Simulation summary

| Compound | Space group | System | experiment | Functional | Remark | Result |
|---|---|---|---|---|---|---|
| LaMg2Si2 | No. 164 | - | - | HSE06 | - | calculated VBM–CBM gap 0.00 eV |
| Rb2SI4 | No. 139 | - | - | r²SCAN | - | electron band mass 0.55 mₑ |
| Sn2Te3 | No. 166 | (0001) in-plane biaxial strain of +3.6% | - | LDA | doubtful | total energy per atom referenced to zero strain 7.913 meV atom⁻¹ |
| Y6CoBiSb | No. 174 | (10-10) in-plane biaxial strain of +1% | - | PBEsol | doubtful: the average over energy may be far from the value at the Fermi level itself, and can even change the other way | density of states within about 0.2 eV of the Fermi energy 1.298 states/eV per atom |
| Ti4CrS4 | No. 87 | - | - | MACE-MPA-0 (machine-learned potential) | - | heat of formation -1.20 eV per atom |
| Ba2ZrGeO6 | No. 139 | - | - | PBEsol | - | calculated VBM–CBM gap 3.84 eV |
| TiTa3Co7Cu | P3m1 | - | - | PBEsol+DMFT | - | largest lasting magnetic moment of any d shell in the paramagnetic regime 0.348 Bohr magnetons; largest instantaneous d-shell magnetic moment 1.629 Bohr magnetons; mass enhancement m*/m 1.386 |
| Ag3In | No. 139 | +1.6% [001] uniaxial strain, lateral dimensions fixed | - | PBEsol | - | density of states within about 0.2 eV of the Fermi energy 0.300 states/eV per atom; average Fermi velocity 12.20 10⁵ m/s; total energy per atom referenced to zero strain 1.746 meV atom⁻¹; uniaxial stress σ (positive in tension) 1.771 GPa |
| Ag2Ga2STe3 | No. 6 | ordered, space group P1, 50% unlike pairs | - | PBEsol | - | heat of formation -0.19 eV per atom |
| TiPt2S2Se4 | Cm | +1.5% shear strain between [100] and [010] | - | HSE06+D3 | - | calculated lowest direct band-gap energy E_dir 1.188 eV; total energy per atom referenced to zero strain 0.665 meV atom⁻¹; shearing stress 0.685 GPa |
| NbIr2Co | No. 38 | - | - | LDA | - | density of states within about 0.2 eV of the Fermi energy 0.645 states/eV per atom |
| CuGaSnSe4 | No. 82 | - | CuGaSnSe4 (tetragonal): band gap 1.42 eV | LAK | - | calculated VBM–CBM gap 1.18 eV |
| Na2AgBiS4 | No. 85 | ordered, space group P-4, 33% unlike pairs | - | PBEsol | - | heat of formation -0.45 eV per atom |
| Nb4Co3Ni3Cu2 | No. 6 | - | - | PET-OMat-S (machine-learned potential) | - | atomic volume 13.1 Å^3/atom |
| PtAg3 | I4/mmm | - | - | HSE06 | - | K0 122 GPa |
| LuSc2ZnN | No. 123 | - | - | PBEsol+U+D3(BJ) | - | K0 115 GPa |
| Zn3Sb2 | R-3c | - | - | PET-OMAD-S (machine-learned potential) | - | atomic volume 21.4 Å^3/atom |
| RuNi3Ge2Si2 | No. 38 | uniaxial strain ε = +2% along [010] | - | r²SCAN | - | lattice parameter along the a axis 3.040 Å; lattice constant b 6.866 Å; unit-cell parameter c 9.680 Å; crystal density 7.866 g/cm3; ⟨dNN⟩ 2.369 Å; d_min(Ge–first shell) 2.372 Å |
| In2Ga3P4As | Cm | -1% uniaxial strain along [100] | - | MACE-MPA-0 (machine-learned potential) | - | total energy per atom referenced to zero strain 0.792 meV atom⁻¹; uniaxial stress σ (positive in tension) -1.072 GPa |
| Cu5Ge | No. 155 | - | - | PBEsol | - | K0 156 GPa |
| Ge2Bi2Te5 | P1 | P1 order with 56% unlike pairs | Ge2Bi2Te5 (trigonal, P-3m1): density 7.244 g/cm³ (from X-ray cell) | HSE06 | - | crystal density 6.658 g/cm3; ⟨dNN⟩ 2.839 Å; lattice parameter along the a axis 7.537 Å; lattice constant b 7.619 Å; unit-cell parameter c 11.52 Å |
| InY2Al4N7 | No. 160 | - | - | r²SCAN | - | atomic volume 13.2 Å^3/atom |
| ordered Sn0.1Ge0.1Si0.8 | No. 44 | +2% [001] uniaxial strain, lateral dimensions fixed | - | r²SCAN | - | calculated lowest direct band-gap energy E_dir 0.524 eV |
| CaMg5Se6 | No. 12 | - | - | PBEsol | - | harmonic mean of the directional hole effective masses 0.355 mₑ; Voigt–Reuss–Hill shear modulus 40.56 GPa; Young's modulus E in the Hill approximation 99.99 GPa; ν (Hill average) 0.233; longitudinal acoustic velocity (polycrystalline average) 5.283 km s⁻¹ |
| InGaPSb | No. 17 | (001) in-plane biaxial strain of +1% | - | r²SCAN | - | lattice parameter along the a axis 6.075 Å; lattice constant b 6.096 Å; unit-cell parameter c 5.926 Å; crystal density 5.104 g/cm3; ⟨dNN⟩ 2.538 Å; d_min(Sb–first shell) 2.648 Å |
| C2H12Tl2N2 | No. 14 | - | - | r2SCAN+D4+SOC | - | atomic volume 11.0 Å^3/atom |
| Se | No. 166 | - | Se (P3121): band gap 1.74 eV | r²SCAN | - | calculated VBM–CBM gap 0.00 eV |
| CdGaSiN3 | No. 9 | - | - | MACE-MPA-0 (machine-learned potential) | - | Voigt–Reuss–Hill shear modulus 85.03 GPa; Young's modulus E in the Hill approximation 217.0 GPa; ν (Hill average) 0.276; longitudinal acoustic velocity (polycrystalline average) 6.879 km s⁻¹; polycrystalline shear wave velocity 3.825 km s⁻¹; Debye temperature (elastic) 553.8 K |
| CrWN2 | No. 8 | (001) in-plane biaxial strain of -0.75% | - | PBEsol | - | net magnetic moment μ 0.00 μ_B/atom |
| C6H8O2 | C2/c | at 2 GPa | C6H8O2 (C2/c) at ambient pressure: volume 9.31 Å³/atom (150 K, diffraction) | rVV10 | - | atomic volume 7.9 Å^3/atom |
| Hf2ZrTaW4Si4 | No. 38 | - | - | r²SCAN | - | density of states within about 0.4 eV of the Fermi energy 0.618 states/eV per atom; Voigt–Reuss–Hill shear modulus 116.8 GPa; Young's modulus E in the Hill approximation 297.2 GPa; ν (Hill average) 0.272; longitudinal acoustic velocity (polycrystalline average) 5.382 km s⁻¹; polycrystalline shear wave velocity 3.014 km s⁻¹ |
| Sb4TeSe3Cl4 | No. 156 | at the lattice parameters of Sb4TeSe3Br4 | - | r2SCAN+D4 | - | harmonic mean of the directional hole effective masses 1.125 mₑ |